Calculated properties

Crystal, Space group, Case, Theory, Remark, Result, experimental value
Ga2CS, P3m1, on the lattice of Al2CS, DFT-LDA, -, mean distance to the nearest neighbour 2.034 Å; mean distance from the Ga site to its first shell of neighbours 1.981 Å, -
AgNi3Li3O8, R-3m, "(0001) plane strained biaxially by +3%, remaining dimensions unchanged", DFT (PBEsol), -, mean distance to the nearest neighbour 1.974 Å; shortest distance from Ni to its first shell of neighbours 1.896 Å; longest distance from Ni to its first shell of neighbours 2.118 Å, -
Al3Ga2InAs6, Cm, "(001) plane strained biaxially by -1.5%, remaining dimensions unchanged", DFT (PBEsol), -, mean distance to the nearest neighbour 2.445 Å; shortest distance from Ga to its first shell of neighbours 2.432 Å; longest distance from Ga to its first shell of neighbours 2.473 Å, -
ZnTi3, Pm-3m, in the unit cell of Ti3Ag, DFT (PBEsol), -, mean distance to the nearest neighbour 2.854 Å; mean distance from the Zn site to its 12 nearest neighbours 2.854 Å, -
rock-salt NaCl, -, in the unit cell of AgCl, DFT (PBEsol), -, mean distance to the nearest neighbour 2.725 Å; mean distance from the Na site to its 6 nearest neighbours 2.725 Å, -
HfTiS4, Pmmn, on the lattice of HfZrS4, DFT (PBEsol), -, mean distance to the nearest neighbour 2.489 Å; mean distance from the Ti site to its 4 nearest neighbours 2.462 Å, -
HfWO5, Pm, +1.2% shear strain between [010] and [001], DFT (r2SCAN), -, mean distance to the nearest neighbour 1.890 Å; shortest distance from O to its first shell of neighbours 1.758 Å; longest distance from O to its first shell of neighbours 2.112 Å, -
TaBa2ScO6, Amm2, in the unit cell of ScPb2TaO6, DFT (r2SCAN), -, mean distance to the nearest neighbour 2.139 Å; mean distance from the Ba site to its 3 nearest neighbours 2.778 Å, -
Mo4O5, I4/m, in the unit cell of Ti4O5, DFT (PBE), -, mean distance to the nearest neighbour 2.096 Å; mean distance from the Mo site to its 6 nearest neighbours 2.165 Å, -
ordered CdSe0.5Te0.5, -, 2D form, rev-vdW-DF2, -, mean distance to the nearest neighbour 2.825 Å; height between the outermost atoms 9.856 Å; lattice constant a 4.050 Å; mean distance from the Cd site to its first shell of neighbours 2.852 Å, -
BaBF4I, F-43m, in the unit cell of SrBF4I, DFT (PBE), -, mean distance to the nearest neighbour 1.969 Å; mean distance from the Ba site to its 16 nearest neighbours 3.410 Å, -
K2Sb2Al2O7, P-3m1, shear strain of +1.2% between the [1-100] and [0001] directions, DFT (PBEsol), -, mean distance to the nearest neighbour 1.958 Å; shortest distance from K to its first shell of neighbours 2.868 Å; longest distance from K to its first shell of neighbours 2.993 Å, -
AlCuO2, P3m1, in the unit cell of CuGaO2, DFT (PBE), -, mean distance to the nearest neighbour 1.869 Å; mean distance from the Al site to its 4 nearest neighbours 1.889 Å, -
BiV3Sb, R-3m, "(0001) plane strained biaxially by +1%, remaining dimensions unchanged", DFT (r2SCAN), -, mean distance to the nearest neighbour 2.685 Å; shortest distance from Sb to its first shell of neighbours 2.758 Å; longest distance from Sb to its first shell of neighbours 2.800 Å, -
α-quartz SiO2, -, "(0001) plane strained biaxially by -3%, remaining dimensions unchanged", DFT (PBEsol), -, mean distance to the nearest neighbour 1.619 Å; shortest distance from O to its first shell of neighbours 1.619 Å; longest distance from O to its first shell of neighbours 1.624 Å, -
HfSiO4, I41md, in the unit cell of HfTiO4, DFT (PBEsol), -, mean distance to the nearest neighbour 1.858 Å; mean distance from the Si site to its 6 nearest neighbours 1.917 Å, -
rutile SnO2, P42/mnm, -, DFT (PBE), -, mean distance to the nearest neighbour 2.093 Å; lattice constant a 4.833 Å; lattice constant c 3.247 Å; mean distance from the Sn site to its 6 nearest neighbours 2.094 Å, "a = 4.74, c = 3.187 Å (powder, room-temperature XRD)"
NbZr2HfO8, Pmm2, "uniaxially strained by +3% along [100], zero transverse strain", DFT (PBEsol), -, mean distance to the nearest neighbour 2.067 Å; shortest distance from Hf to its first shell of neighbours 2.058 Å; longest distance from Hf to its first shell of neighbours 2.087 Å, -
CuCaO2, Cmcm, in the unit cell of SrCuO2, DFT (PBE), -, mean distance to the nearest neighbour 2.063 Å; mean distance from the Ca site to its 7 nearest neighbours 2.627 Å, -
Ca2MnFeSi2, P-4m2, +2.25% shear strain between [001] and [100], DFT (PBEsol), -, mean distance to the nearest neighbour 2.539 Å; shortest distance from Ca to its first shell of neighbours 2.952 Å; longest distance from Ca to its first shell of neighbours 3.136 Å, -
ordered W0.5Mo0.5Se2, P-3m1, "(0001) plane strained biaxially by +1.5%, remaining dimensions unchanged", PBE+D3(BJ), -, mean distance to the nearest neighbour 2.540 Å; shortest distance from W to its first shell of neighbours 2.543 Å; longest distance from W to its first shell of neighbours 2.544 Å, -
TiTe2, Fd-3m, in the unit cell of SnTe2, DFT (PBEsol), -, mean distance to the nearest neighbour 2.801 Å; mean distance from the Ti site to its 6 nearest neighbours 2.801 Å, -
monoclinic CoSb2, P21/c, "+2.4% uniaxial strain along [100], other dimensions held", DFT (PBEsol), -, mean distance to the nearest neighbour 2.515 Å; shortest distance from Co to its first shell of neighbours 2.490 Å; longest distance from Co to its first shell of neighbours 2.597 Å, -
VSe2, -, "2D form, uniaxial Δa/a_0 = -0.5%, with a the shortest lattice vector", DFT (PBEsol), not the ground state, mean distance to the nearest neighbour 2.460 Å; height between the outermost atoms 3.173 Å; shortest distance from V to its first shell of neighbours 2.460 Å; longest distance from V to its first shell of neighbours 2.463 Å; transverse strain in the plane 0.074 %, -